DFT results

| crystal | symmetry | system | functional | remark | result | experiment |
|---|---|---|---|---|---|---|
| Hf₃TaTi₄Si₈ | Pm | neutral Ti-site vacancy (site 3 of 4), 32-atom cell | GGA-PBEsol | - | average outward breathing displacement of the defect's nearest neighbours -0.042 Å; max. displacement of host atoms 0.103 Å | - |
| zinc blende CdS(1 1 0) surface | F4̄3m | 16.8 Å film | PBE+D3(BJ) | - | VBM depth below vacuum 6.0 eV | CdS (phase not stated): ionisation energy 6.7 eV (single crystal, (110) face, 1x1 surface) |
| SnGe4STe4 | R3m | (11-20) surface, 4.2 Å film | HSE | - | VBM depth below vacuum 4.9 eV | - |
| LaRhSi3 | I4mm | (100) surface, 8.5 Å film | GGA-PBEsol | - | γ_surf 1.4 J/m2 | - |
| MgAl | R3̄m | - | GGA-PBEsol | - | D(E) averaged from about 0.4 eV below to about 0.4 eV above E_F 0.437 states/eV per atom | - |
| gamma-P₃N₅(1 0 0) surface | Imm2 | 6.5 Å film | PBE+D4 | - | γ_surf 3.8 J/m2 | - |
| beta-SiC(1 1 0) surface | - | 6.2 Å film, hydrogen-capped | GGA-PBE | - | electron affinity χ 2.5 eV | - |
| Na₆AsPSe₈ | P4̄ | - | revTPSS | - | CBM effective mass 0.45 m_e | - |
| zinc blende CdTe(1 1 0) surface | - | 9.4 Å film | DFT-LDA | - | γ_surf 0.3 J/m2 | - |
| wurtzite AlN | - | - | PBE+D3 | doubtful: it includes the strain energy of another functional's geometry | formation enthalpy -1.6 eV/atom | formation enthalpy -318 kJ/mol (298 K, Kubaschewski thermochemical tables) |
| WSTe | P6₃mc | ultrathin sheet, 3 layers | PBE+D3(BJ) | doubtful | work function 3.1 eV | - |
| hcp La | P63/mmc | (10-10) surface, 12.7 Å film | DFT-LDA | - | D(E) averaged from about 0.2 eV below to about 0.2 eV above E_F 1.886 states/eV per atom | - |